Simulation summary

[DFT-PBE] GeSiN2O (Cc), at 4 GPa: average volume per atom = 12.7 Å³/atom
[PET-MAD-S 1.6 (machine-learned potential)] TaTi4C5 (R-3m): average volume per atom = 10.4 Å³/atom
[rev-vdW-DF2] PbTiCSe (R3m), +0.75% biaxial strain in the (0001) plane: average volume per atom = 24.8 Å³/atom
[PET-MAD-S 1.6 (machine-learned potential)] Mg2ZnO3 (P-3m1), +1% biaxial strain in the (11-20) plane: average volume per atom = 9.6 Å³/atom
[RPBE] Pb2ZrSnO6 (P4/mmm): average volume per atom = 14.9 Å³/atom
[PET-MAD-S 1.6+D3(BJ) (machine-learned potential)] SnSi6C7 (R3m), -1.2% uniaxial strain along [0001]: average volume per atom = 10.9 Å³/atom
[DFT-PBE] PdAuAl4 (R-3m), at 10 GPa: average volume per atom = 16.7 Å³/atom
[DFT-r2SCAN] CuIn5O8 (F-43m), +0.5% uniaxial strain along [001]: average volume per atom = 13.4 Å³/atom
[DFT-r2SCAN] HgCd2STe2 (P3m1): average volume per atom = 31.8 Å³/atom
[DFT (LDA)] GaAl2As3 (Imm2), at 4.5 GPa: average volume per atom = 21.2 Å³/atom
[DFT-PBEsol] NaCuS (P4/nmm), +2% biaxial strain in the (001) plane: average volume per atom = 16.8 Å³/atom
[DFT-PBEsol] cubic perovskite BaRuO3 (Pm-3m): average volume per atom = 12.6 Å³/atom [observed: BaRuO3 (R-3m): volume = 13.78 Å³/atom (diffraction)]